We ran optB88-vdW on ZnCu$_6$Au in No. 123 and found that its calculated band gap E$_g$ is 0.00 eV.
We ran r2SCAN+D3(BJ) on TeSeO$_4$ in No. 26 and found that its formation energy per atom is -0.89 eV per atom.
When PdCu3 in R-3m is calculated with GGA-PBEsol, the volume is 12.2 Å³ per atom. In the lab, PdCu3 (P4/mmm) shows a volume of 12.50 Å³/atom (diffraction).
We ran r²SCAN on Au$_3$Cu$_3$As$_2$ in No. 69 and found that its volumetric mass density is 7.404 g/cm^3, its average nearest-neighbour interatomic distance is 2.334 angstrom, its length of lattice vector a is 9.067 angstrom, its b-axis length is 9.426 angstrom, its unit-cell parameter c is 9.777 angstrom and its avg. distance from Cu to its 2 NNs is 2.268 angstrom.
We ran DFT-LDA on Ir$_5$Fe in No. 65 ([100] axis strained uniaxially by -1.2%) and found that its magnetic moment per atom is 0.00 μ_B/atom.
We ran DD-r2SCANH on TlMgInI2Br4 in C2 and found that its calculated band gap E$_g$ is 4.10 eV.
When HgCaCl$_2$ in No. 166 is calculated with DFT-LDA, the average ε$_∞$ is 3.264, the long-wavelength index of refraction (isotropic average) is 1.807 and the birefringence (n$_e$ − n$_o$) is -0.137.
We ran r²SCAN on La3SnO in Pm-3m and found that its electronic DOS in a window of about ±0.2 eV centered on the Fermi energy is 0.933 states/eV per atom, its intraband plasma frequency ω$_p$ (isotropic average) is 4.750 eV and its (ρλ)_avg over directions is 11.04 10⁻¹⁶ Ω m².